Simulation summary

Mg2GeO4 (space group I-42d) | fully quasi-harmonic phonons in HSE06 (with r2SCAN's k-mesh correction) | mean linear thermal expansion at 300 K in the full quasi-harmonic approximation by HSE06: 2.0 10⁻⁶/K
MnGeO4 (space group Cmmm) | HSE | mean linear thermal expansion at 300 K in the full quasi-harmonic approximation by HSE06: 5.3 10⁻⁶/K | share of the positive part of the expansion at 300 K that modes with a negative Grüneisen parameter cancel, by HSE06: 0.00 %
Cu5Sn (space group #216) | fully quasi-harmonic phonons in HSE06 (with r2SCAN's k-mesh correction) | mean linear thermal expansion at 300 K in the full quasi-harmonic approximation by HSE06: 32.6 10⁻⁶/K
Ga4SbSi3P3N12 (space group P-43n) | fully quasi-harmonic phonons in HSE06 (with r2SCAN's k-mesh correction) | mean linear thermal expansion at 300 K in the full quasi-harmonic approximation by HSE06: 2.0 10⁻⁶/K
thortveitite (Sc2Si2O7) | fully quasi-harmonic phonons in HSE06 (with r2SCAN's k-mesh correction) | mean linear thermal expansion at 300 K in the full quasi-harmonic approximation by HSE06: 2.8 10⁻⁶/K; vs lab value: linear thermal expansion coefficient 5.4 10⁻⁶/K (polycrystal, 295 to 1523 K, dilatometry up to 1250 °C)
orthorhombic MgSiN2 (space group Pna21) | fully quasi-harmonic phonons in HSE06 (with r2SCAN's k-mesh correction) | mean linear thermal expansion at 300 K in the full quasi-harmonic approximation by HSE06: 3.9 10⁻⁶/K; vs lab value: linear thermal expansion coefficient 3.82 10⁻⁶/K (polycrystal, 300 K)
Cu3Ge (space group #194) | fully quasi-harmonic phonons in HSE06 (with r2SCAN's k-mesh correction) | mean linear thermal expansion at 300 K in the full quasi-harmonic approximation by HSE06: 23.6 10⁻⁶/K
phenacite-type Ge3N4 | fully quasi-harmonic phonons in HSE06 (with r2SCAN's k-mesh correction) | mean linear thermal expansion at 300 K in the full quasi-harmonic approximation by HSE06: 1.3 10⁻⁶/K
La3Se4 (space group I-43d) | fully quasi-harmonic phonons in HSE06 (with r2SCAN's k-mesh correction) | mean linear thermal expansion at 300 K in the full quasi-harmonic approximation by HSE06: 25.3 10⁻⁶/K
CaPt2AuB (space group P4mm) | fully quasi-harmonic phonons in HSE06 (with r2SCAN's k-mesh correction) | mean linear thermal expansion at 300 K in the full quasi-harmonic approximation by HSE06: 10.4 10⁻⁶/K
kyanite (Al2SiO5) | fully quasi-harmonic phonons in HSE06 (with r2SCAN's k-mesh correction) | mean linear thermal expansion at 300 K in the full quasi-harmonic approximation by HSE06: 5.6 10⁻⁶/K; vs lab value: linear thermal expansion coefficient 8.37 10⁻⁶/K (single crystal, 298 to 1073 K, single-crystal X-ray diffraction)
MgCo2O4 (space group #227) | fully quasi-harmonic phonons in HSE06 (with r2SCAN's k-mesh correction) | mean linear thermal expansion at 300 K in the full quasi-harmonic approximation by HSE06: 4.4 10⁻⁶/K